{"formula": "TiV4O12", "sg": "R-3", "xc": "HSE", "calculated VBM–CBM gap [eV]": 3.05}
{"formula": "ordered Cs0.5Rb0.5Sn0.5Ge0.5I2Br", "sg": "P21", "xc": "r2SCAN+rVV10", "calculated density [g/cm^3]": 4.38, "energy relative to competing phases [meV atom⁻¹]": 20, "cohesive energy [eV per atom]": 2.86}
{"formula": "LiBa2YH4O2(101) surface", "sg": "I4/mmm", "xc": "r²SCAN", "ionization energy [eV]": 4.63}
{"formula": "YMnB2", "sg": "Pnma", "xc": "r²SCAN", "μ₀M (noncollinearity allowed) [T]": 0.00, "stabilisation of the most favourable collinear or non-collinear magnetic structure with respect to FM [meV per magnetic atom]": 41}
{"formula": "LuHfTaNbC4", "sg": "P2/m", "case": "(10-1) surface", "xc": "r²SCAN", "specific surface energy [J m⁻²]": 1.60}
{"formula": "LuCuO3", "sg": "Cmcm", "xc": "r2SCAN+U+rVV10", "volume per atom [Å³/atom]": 11.3}
{"formula": "Mg4PtF12", "sg": "P21212", "xc": "r²SCAN", "net magnetic moment μ [μB per atom]": 0.00}
{"formula": "PbTiO4(100) surface", "sg": "Pca21", "xc": "band alignment in G0W0 (on r2SCAN's bands)", "ionization energy (G0W0) [eV]": 8.33, "one-shot GW electron affinity at the most stable facet [eV]": 5.96}
{"formula": "CdAl2S4", "sg": "R3m", "measured": "CdAl2S4 (I-4): volume = 22.82 Å³/atom (diffraction)", "xc": "r2SCAN+rVV10", "volume per atom [Å³/atom]": 19.5}
{"formula": "iron germanide(110) surface", "sg": "P4/mmm", "xc": "r²SCAN", "specific surface energy [J m⁻²]": 0.62}
{"formula": "Cs2ZrTe3O12", "sg": "P4332", "xc": "HSE", "calculated VBM–CBM gap [eV]": 3.06}
{"formula": "Pb5ZrTi4O15", "sg": "Cmm2", "case": "(010) surface", "xc": "r²SCAN", "specific surface energy [J m⁻²]": 1.07}
{"formula": "ordered In0.5Al0.5Sb", "sg": "I-42d", "xc": "QSGW with the vertex", "bandgap E_g (QSGW + vertex) [eV]": 1.46, "vertex-corrected QSGW direct band gap [eV]": 1.46}
{"formula": "GaSbO4", "sg": "P21212", "xc": "r2SCAN+rVV10, averaged at 300 K", "⟨m_h*⟩ [m_0]": 6.61}
{"formula": "B20 RuGe", "sg": "P213", "xc": "r²SCAN", "volume per atom [Å³/atom]": 14.3}
{"formula": "TbGa3", "sg": "Pm-3m", "case": "H(i) center", "xc": "r²SCAN", "remark": "4f moments left out", "binding energy of a single interstitial H atom [eV]": -0.45, "relaxation volume of one H interstitial [Å³]": 6.5, "Δμ_tot of the cell upon incorporation of a single H atom [μ_B]": 0.00}
{"formula": "Li2Pd2Al", "sg": "I4/mmm", "xc": "GGA-PBEsol", "calculated VBM–CBM gap [eV]": 0.00}
{"formula": "LiCuMg2Te2I2", "sg": "P-421m", "xc": "HSE", "net magnetic moment μ [μB per atom]": 0.00}
{"formula": "Sr6Cd2As2Te5", "sg": "R-3m", "xc": "r2SCAN+rVV10", "G [GPa]": 26, "E [GPa]": 64}
{"formula": "NaSr7Ir4Ta4O24", "sg": "P1", "xc": "r²SCAN", "calculated density [g/cm^3]": 8.35, "energy relative to competing phases [meV atom⁻¹]": 14, "cohesive energy [eV per atom]": 6.16, "DOS at E_F [per eV per atom]": 0.29}
{"formula": "KBaSnTaO6", "sg": "F-43m", "xc": "a calculation of effective masses (r2SCAN on HSE06's structure, without spin-orbit coupling)", "energy separation between the CBM and the opposite-spin conduction band edge [eV]": 0.00, "interband spacing to the next-higher band at the electron band edge [eV]": 0.48, "minimum energy spacing between the highest and second-highest valence bands near the band edge [eV]": 0.00, "smallest principal effective mass of holes [m_0]": 2.07, "maximum eigenvalue of the hole effective-mass tensor [m_0]": 2.07, "abs(E_v↑ − E_v↓) [eV]": 0.00}
{"formula": "CsAgTe", "sg": "P-1", "xc": "the study of doping limits (r2SCAN+rVV10, against HSE06's band edges)", "p-type doping limit relative to the valence band maximum [eV]": 0.23, "n-type dopability limit below the conduction-band minimum (CBM) [eV]": 0.88, "minimum of the electron and hole doping limits [eV]": 0.23}
{"formula": "ordered In0.25Ga0.75Te", "sg": "Pm", "xc": "r2SCAN+rVV10", "calculated density [g/cm^3]": 5.45, "energy relative to competing phases [meV atom⁻¹]": 15, "cohesive energy [eV per atom]": 3.13}
{"formula": "Ni43Au14BeSi", "sg": "P3", "xc": "r²SCAN", "calculated density [g/cm^3]": 12.17, "energy relative to competing phases [meV atom⁻¹]": 78, "cohesive energy [eV per atom]": 4.31, "DOS at E_F [per eV per atom]": 0.89}